First-principles data

Formula	Space group	Case	measured	Method	Remark	Atomic volume [A^3/atom]
trigonal ZrPt2S5Se	P3m1	-	-	rVV10	-	20.8
orthorhombic KNbO3	Amm2	+2.4% biaxial strain in the (001) plane	unstrained KNbO3 (Amm2): volume 12.94 Å³/atom (diffraction)	MACE-MPA-0 (machine-learned potential)	-	14.2
triclinic RbAsCl3F	P1	-	-	AM05	-	32.2
tetragonal AgCu2SbTe4	I-42m	-0.75% biaxial strain in the (110) plane	-	r2SCAN	-	29.3
orthorhombic BaAsF	Cmcm	-1% biaxial strain in the (001) plane	-	HSEsol+SOC	-	23.0
cubic Ti3Rh	Fm-3m	-	-	HSE12s	not the ground state; doubtful: the cells may be in different spin or electronic states, so their differences needn't come from the stated change	15.7
tetragonal Li2CdSiTe4	I-42m	-	-	LDA	-	28.5
rhombohedral BiAlF6	R-3	-	-	vdW-DF3-opt2	doubtful: it relaxed to a cell whose proportions differ from the given one's by over 8%	13.7
tetragonal ordered Ge0.5Si0.5O2	I-4	-	-	rSCAN	-	15.4
tetragonal Pt4NbW3	I4/mmm	-	-	PBEsol	-	15.3
HfTiSe4	P2/m	at 1 GPa	-	vdW-DF2	-	25.6
trigonal Sr2CaS3	P-3m1	-	-	WC	-	25.3